First-principles data

According to PET-OMat-S (machine-learned potential), GeSi3C4 (#156) (-1% equibiaxial strain in (0001)) has a volume of 11 Å³/atom.
According to MACE-MPA-0 (machine-learned potential), VTaO4 (#65) (under 20 GPa pressure) has a volume of 11 Å³/atom.
Experiment gives Cs2LiInCl6 (R-3m) a volume of 28.02 Å³/atom (diffraction). At the PET-MAD-S 1.6+D3(BJ) (machine-learned potential) level, Cs2LiInCl6 (P4/mmm) shows a volume of 28 Å³/atom.
At the PBEsol level, In2GaScN4 (#156) shows a volume of 14 Å³/atom.
At the PBEsol level, ScGaN2 (#187) shows a volume of 12 Å³/atom.
Experiment gives ZrO2 (Fm-3m) at ambient pressure a volume of 10.99 Å³/atom (diffraction). At the PBE level, cubic ZrO2 (#225) (under 1.5 GPa pressure) shows a volume of 11 Å³/atom.
In the lab, unstrained ScAlO3 (Pnma) shows a volume of 9.30 Å³/atom (293 K, diffraction). At the LDA level, ScAlO3 (#12) (-0.75% equibiaxial strain in (001)) shows a volume of 10 Å³/atom.
In experiments on InGaO3 (P63/mmc), the volume is 11.42 Å³/atom (diffraction). At the LDA level, InGaO3 (#161) shows a volume of 11 Å³/atom.
According to PET-OMat-S (machine-learned potential), Mg2SnGeN4 (#7) (+1% equibiaxial strain in (001)) has a volume of 13 Å³/atom.
When Li3PO4 (Pmn21) at ambient pressure is measured, the volume is 9.72 Å³/atom (diffraction). At the PET-OMat-S+D3(BJ) (machine-learned potential) level, β-Li3PO4 (under 3 GPa pressure) shows a volume of 9 Å³/atom.
According to PBE, AlBN2 (#156) (under 10 GPa pressure) has a volume of 8 Å³/atom.
According to PBEsol, BaVO2S (#25) (ferromagnetic (100) sheets with alternating magnetization) has a volume of 17 Å³/atom.
According to PBE+U, Ba4Co2Cr2O9 (Fmm2) has a volume of 15 Å³/atom.
According to PW91, Li2Be2CTe (P4mm) (at 10 GPa) has a volume of 12 Å³/atom.
At the CHGNet 0.3.0 (machine-learned potential) level, In2AlAs2Sb (#44) (under uniaxial strain of +2% in the [001] direction) shows a volume of 30 Å³/atom.
According to PBE, Si2CGe (R3m) (-1.6% biaxial strain in the (0001) plane) has a volume of 15 Å³/atom.